DFT results

Q: What does AM05 give for PbCu₂O₂ (C2/c, #15)?
A: The volume is 14.8 Å³ per atom.
Measurements on it find a volume of 15.08 Å³/atom (diffraction).

Task: estimate the PBE0 result for EuGa2Se4 (Fddd) (on the r2SCAN+rVV10 structure).
Answer: calculated band gap 2.83 eV

Task: estimate the vdW-DF-cx result for ferroelectric lithium tantalate.
Answer: lattice constant a 5.152 Å and lattice constant c 13.801 Å
Measurements on it find a = 5.154, c = 13.784 Å (298 K, melt Ta/Li ratio 1.000).

Q: What does r2SCAN, Reuss's bound, as under hydrostatic pressure give for NbSe₃ (niobium triselenide) (P2₁/m, #11)?
A: The bulk modulus is 24 GPa.

Q: What does PBEsol, Reuss's bound at 300 K, on the crystal relaxed again in that give for fcc iridium (Fm3̄m, #225)?
A: The bulk modulus is 376 GPa.
In experiments on it, the bulk modulus is 364 GPa.

Task: estimate the revPBE+D3 result for Ce₃Pd₃Bi₄ (I4̄3d, #220).
Answer: calculated band gap 0.21 eV

Q: What does PBE+D3 give for cubic aluminum arsenide?
A: The longitudinal speed of sound is 5.84 km/s, the transverse speed of sound is 3.30 km/s and the Debye temperature is 383 K.
Experimentally, AlAs (F-43m) has a longitudinal speed of sound of 5.7 km/s (approximate, derived from GaAs/AlAs superlattice line frequencies with elastic model, along growth axis, Raman folded acoustic phonons) and a Debye temperature of 417 K (cubic, 300 K).

Task: estimate the HSEsol result for tetragonal bismuthyl chloride (remark: without LO-TO splitting).
Answer: top optical phonon 504 cm⁻¹

Q: What does vdW-DF-cx give for Nb (Im-3m)?
A: The isotropic shear modulus is 26.9 GPa, the isotropic Young's modulus is 77.0 GPa, the isotropic Poisson's ratio is 0.430, the elastic constant C11 is 261 GPa, the elastic constant C12 is 144 GPa and the elastic constant C13 is 144 GPa.
When it is measured, the shear modulus is 38.25 GPa (polycrystal, averaged literature data, extrapolated to 0 K with empirical linear temperature law), the Young's modulus is 103 GPa, the Poisson's ratio is 0.38 (bcc, 293 K), the C11 is 246.5 GPa (bcc, single crystal, 300 K, adiabatic) and the C12 is 135 GPa (single crystal, 300 K).

Task: estimate the MS2 result for cubic cesium lead trichloride.
Answer: lattice constant a 5.659 Å
In the lab, it shows a = 5.599 Å (cubic perovskite, above 47 C).

Task: estimate the HSEsol result for B1 sodium bromide (remark: of the electrons alone, at long wavelengths).
Answer: refractive index 1.66 and birefringence 0.000
Experiment gives it a refractive index of 1.6412 (at 589.3 nm).

Task: estimate the B3LYP result for Sn₂Ta₂O₇ (Fd3̄m, #227) (r2SCAN-optimized structure).
Answer: calculated band gap 2.76 eV

Task: estimate the G0W0 and the Bethe-Salpeter equation, for the lowest exciton, which may be dark or indirect result for Ca₅(BO₃)₃F (Cm, #8) (r2SCAN-optimized structure).
Answer: calculated optical gap 6.48 eV

Q: What does RPBE give for green phase BaHo₂CuO₅?
A: The energy of formation is -2.53 eV per atom.

Q: What does HLE17 give for rock-salt lead(II) telluride (Fm3̄m, #225) (lattice parameters and atomic positions from r2SCAN+rVV10)?
A: The calculated band gap is 1.36 eV.
In experiments on it, the band gap is 0.32 eV (rock salt, 300 K, earlier experiment).

Task: estimate the AFQMC result for gahnite (zinc aluminate) (r2SCAN-optimized structure) (remark: in a supercell of 14 atoms, carried to the infinite crystal by the RPA).
Answer: volume 9.5 Å³ per atom
When it is measured, the volume is 9.44 Å³/atom (diffraction).

Q: What does r2SCANh give for RbInS₂ (C2/c, #15) (lattice parameters and atomic positions from r2SCAN+rVV10)?
A: The calculated least direct gap is 3.34 eV.

Task: estimate the revTPSS result for RbY(TeO₃)₂ (Pnma, #62).
Answer: lattice constant a 13.729 Å, lattice constant b 6.069 Å and lattice constant c 8.925 Å
When it is measured, a = 13.728, b = 6.041, c = 8.632 Å (298 K, diffraction, on the paper's own axes).

Q: What does vdW-DF2 give for perovskite potassium cobalt trifluoride (Pm3̄m, #221)?
A: The spin moment of Co is 2.51 μB.
In the lab, it shows an ordered moment of 3.33 μB (powder, for Co, neutron diffraction).

Q: What does BEEF-vdW give for NbIr (P4/mmm, #123)?
A: The isotropic shear modulus is 105 GPa, the isotropic Young's modulus is 276 GPa, the isotropic Poisson's ratio is 0.317, the elastic constant C11 is 425 GPa, the elastic constant C12 is 130 GPa and the elastic constant C13 is 183 GPa.
In the lab, it shows a Young's modulus of 268 GPa (L1_0).

Q: What does LAK give for monoclinic hafnium dioxide (P2₁/c, #14)?
A: The volume is 11.8 Å³ per atom.
As measured, it has a volume of 11.53 Å³/atom (diffraction).

Q: What does rVV10 give for SrMn2As2 (P-3m1)?
A: The energy of formation is -0.51 eV per atom.

Task: estimate the LAK result for orthorhombic aluminum tungstate (remark: without LO-TO splitting).
Answer: top optical phonon 1065 cm⁻¹

Q: What does PBE give for hexagonal Laves phase CaMg₂?
A: The energy of formation is -0.13 eV per atom.
As measured, it has a formation enthalpy of -40.2 kJ/mol (Laves phase, 298 K, Sn solution calorimetry).

Task: estimate the PBEsol result for C1b MnNiSb.
Answer: volume 16.4 Å³ per atom
Measurements on it find a volume of 17.29 Å³/atom (diffraction).

Task: estimate the LAK result for YbVO₄ (ytterbium orthovanadate) (I4₁/amd, #141).
Answer: volume 13.1 Å³ per atom
In experiments on it, the volume is 12.87 Å³/atom (diffraction).

Q: What does HSE06+D3 give for barite-type potassium chlorate(VII) (remark: of the electrons alone, at long wavelengths)?
A: The refractive index is 1.47 and the birefringence is 0.00304.
Experimentally, it has a refractive index of 1.4737 (orthorhombic, at 589 nm, single value).

Q: What does r2SCAN, harmonic give for powellite (calcium molybdate) (remark: without LO-TO splitting)?
A: The top optical phonon is 895 cm⁻¹.
In the lab, CaMoO4 (I41/a) shows a highest zone-centre phonon of 880 cm⁻¹ (scheelite, powder, Raman).

Task: estimate the PBEsol result for InSb₂S₄Cl (C2/m, #12).
Answer: lattice constant a 19.823 Å, lattice constant b 3.841 Å, lattice constant c 11.413 Å and cell angle β 118.93 degrees
When it is measured, a = 19.877, b = 3.852, c = 11.484 Å (293 K, X-ray diffraction, on the paper's own axes).

Q: What does optB88-vdW give for B2 LuIr?
A: The volume is 18.8 Å³ per atom.
Experimentally, it has a volume of 18.50 Å³/atom (diffraction).

Task: estimate the vdW-DF2 result for IrSe₂ (iridium diselenide) (Pnma, #62).
Answer: volume 22.4 Å³ per atom
In experiments on IrSe2 (Pnma), the volume is 19.35 Å³/atom (diffraction).

Task: estimate the LDA result for Tb₄GaSbS₉ (Aea2, #41).
Answer: lattice constant a 13.272 Å, lattice constant b 13.518 Å and lattice constant c 13.801 Å
Measurements on Tb4GaSbS9 (Aea2) find a = 13.53, b = 13.85, c = 14.05 Å (293 K, diffraction, on the paper's own axes).